monoclinic Ba1 Cr1 O6 Te1 (space group C2, no. 5), (10-1)-oriented surface; r²SCAN; ionization potential: 5.0 eV
monoclinic Mn1 O10 P2 Ti2 (space group P2$_1$/c, no. 14); r²SCAN+U; energy of formation: -2.8 eV per atom
monoclinic Ag1 Ga1 S3 Zn1 (space group Cc, no. 9); HSE06; calculated band gap: 2.3 eV
AuPb3 (space group I-42m); GGA-PBEsol; lowest plasma frequency of any direction: 3.49 eV; highest plasma frequency of any direction: 4.75 eV; root-mean-square Fermi velocity: 5.82 10⁵ m/s; resistivity times mean free path: 19.8 10⁻¹⁶ Ω m²; resistivity times mean free path, along the best axis: 14.6 10⁻¹⁶ Ω m²; resistivity times mean free path, along the worst axis: 24.1 10⁻¹⁶ Ω m²
rhombohedral Al13 Fe3 (space group R3c, no. 161), (01-12)-oriented surface, non-spin-polarized; r²SCAN; surface energy: 1.4 J/m²
monoclinic Al1 Cu1 S1 Se1 (space group Cc, no. 9); HSE06; calculated least direct gap: 2.68 eV; density: 4.14 g/cm³; energy above competing phases: 6 meV/atom
Li4Ni3Ti3Sb2O16 (space group C2); r²SCAN+U; energy of formation: -2.3 eV per atom
rhombohedral F6 Ge1 Zn1 (space group R-3, no. 148); r²SCAN; bulk modulus: 36 GPa
rhombohedral N2 Sc1 Ti1 (space group R-3m, no. 166); r²SCAN, with independent particles; film's extinction coefficient k at 193 nm: 1.90; film's refractive index n at 193 nm: 2.40; thickness for an optical density of 3 at 193 nm: 55 nm
Ta7W (space group R-3m), (01-12) surface; r²SCAN+rVV10; work function: 4.9 eV
rhombohedral O13 Ti8 (space group R-3, no. 148); HSE06, on the structure from r²SCANh, of the electrons alone, at long wavelengths; refractive index in HSE06: 3.571; birefringence in HSE06: 0.096
orthorhombic Hf1 N1 Ti1 Zn1 (space group Cmcm, no. 63); r²SCAN; energy of formation: -1.2 eV per atom
rhombohedral Au2 Ir3 (space group R-3m, no. 166), (01-18)-oriented surface; r²SCAN; surface energy: 1.6 J/m²
monoclinic Mn1 O6 Sr2 W1 (space group P2$_1$/c, no. 14); r²SCAN+U; shear modulus: 64 GPa; Young's modulus: 166 GPa
monoclinic Bi2 Pd3 Sr1 (space group C2/m, no. 12), (201)-oriented surface; r²SCAN+rVV10 (remark: perhaps lowered by a distortion); surface energy: 0.8 J/m²
θ-Ni$_2$Si, pH: 7; a Pourbaix diagram (r²SCAN, with tabulated energies of ions and oxides); driving force to decompose in water at pH 7 and 1.23 V: 4.16 eV per atom; share of its atoms other than O and H that dissolve or leave as gas at pH 7 and 1.23 V: 100 %; volume of the solids with oxygen that it turns into at pH 7 and 1.23 V, over its own: 0.0